DFT-HSE06 run on CsBa2AsBr2 (space group P-6m2, No. 187) finished: calculated band gap = 1.52 eV
DFT-PBE run on CaRh2 (space group Fd-3m, No. 227), under an applied pressure of 2.5 GPa finished: DOS near E_F (about ±0.2 eV) = 1.065 states/eV per atom
DFT-r2SCAN run on Cr3AgO6 (space group C2/m) finished: net magnetization = 0.70 μ_B/atom
SCAN run on LaTe (lanthanum monotelluride) (space group P63/mmc, No. 194), lattice fixed to that of YTe finished: DOS near E_F (about ±0.2 eV) = 0.539 states/eV per atom
DFT-PBEsol run on HfTi2N3 (space group C2/m, No. 12), (001) plane strained biaxially by +3% finished: DOS near E_F (about ±0.4 eV) = 0.402 states/eV per atom, ⟨σ_∥⟩ (tension positive) = 15.06 GPa
HSE06@PBE run on Cs2Au2Br5Cl (space group Fmm2), -1.5% biaxial strain in the (001) plane finished: calculated band gap = 1.12 eV
GFN1-xTB (tight binding) run on GeSi5N8 (space group Pm, No. 6), +2% biaxial strain in (001), no Poisson relaxation finished: energy relative to the unstrained structure = 11.89 meV atom⁻¹, ⟨σ_∥⟩ (tension positive) = 7.910 GPa
PET-OMAD-S (machine-learned potential) run on Ta3CN2 (space group Amm2, No. 38), (010) plane strained biaxially by +0.5% finished: atomic volume = 11.5 Å^3/atom
DFT (LDA) run on ZnGeN2 (zinc germanium dinitride) (space group P-6m2, No. 187) (remark: without LO-TO splitting) finished: top zone-centre optical mode = 670 cm^-1 [measured: ZnGeN2 (Pna21): highest zone-centre phonon 785.9 cm⁻¹ (single crystal, polarized micro-Raman)]
DFT-PBEsol run on CaB6 (space group Pm-3m), on the lattice of LaB6 finished: longitudinal sound velocity v_l (polycrystalline) = 10.31 km/s, S-wave velocity of the polycrystalline material = 5.817 km/s, elastic Debye temperature θ_D = 892.4 K [measured: unstrained CaB6 (Pm-3m): Debye temperature 700 K (diffraction, x-ray)]
DFT (LDA) run on GaAl2P3 (space group I-4m2, No. 119), (100) plane strained biaxially by -2% finished: directionally averaged hole effective mass (harmonic mean) = 0.312 mₑ, energy relative to the unstrained structure = 9.389 meV atom⁻¹, ⟨σ_∥⟩ (tension positive) = -3.756 GPa
DFT-PBEsol run on β-iron tetraphosphide (space group C2/c, No. 15), -4.5% biaxial strain in (001), no Poisson relaxation finished: electron effective mass = 0.57 mₑ